First-principles data

tetragonal K2SrSnCl6 (P4/mmm, no. 123); MACE-MPA-0 (machine-learned potential); ΔHf -1.89 eV atom⁻¹
rhombohedral MgZnSeTe (R3m, no. 160); vdW-DF-cx; lowest q = 0 optical phonon frequency ν_opt (minus sign if imaginary) 29.61 1/cm
orthorhombic CuZnTe2 (Pmc21, no. 26); SevenNet-l3i5 (machine-learned potential); mean atomic volume 27.4 A^3/atom
InAlN2 (P3m1); GW (G₀W₀@PBE); calculated band gap 2.05 eV; vs experimental value: Al0.5In0.5N (alloy, wurtzite, P63mc): optical gap 2.56 eV (film, sputtered on sapphire, degenerate n-type 10^20-10^21 cm-3, Burstein-Moss shifted)
MnAl2O4 spinel (Fd-3m), -0.8% biaxial strain in the (001) plane; r²SCAN; total magnetic moment per atom 0.00 μB per atom
tetragonal CuGaO2 (I4mm, no. 107), P = 8 GPa; rVV10+SOC; electronic DOS in a window of about ±0.2 eV centered on the Fermi energy 0.332 states/eV per atom; mean Fermi velocity ⟨vF⟩ 4.861 10⁵ m/s
tetragonal Cu2Co3Ni3 (P4mm, no. 99); SCAN; total magnetic moment per atom 0.93 μB per atom
10H-SiC (P3m1), +1.2% uniaxial strain along [1-100]; GFN1-xTB (tight binding); electron band mass 0.61 m_0; vs experimental value: unstrained SiC (alpha, wurtzite, P63mc): electron mass 0.6 m_e (300 K)
Sc4VN5 (R-3m); MACE-MPA-0 (machine-learned potential); mean atomic volume 10.8 A^3/atom
rhombohedral Bi2RuFeO6 (R3, no. 146), uniaxially strained by +2.4% along [0001]; MACE-MPA-0 (machine-learned potential); mean atomic volume 13.2 A^3/atom
SbB7N8 (Imm2), on the lattice of AlB7N8; PBE+D3(BJ); electronic DOS in a window of about ±0.4 eV centered on the Fermi energy 0.169 states/eV per atom
Rh (Fm-3m), at 3 GPa; PET-OMAD-S (machine-learned potential); mean atomic volume 13.3 A^3/atom; vs experimental value: Rh (Fm-3m) at ambient pressure: volume 13.75 Å³/atom (diffraction)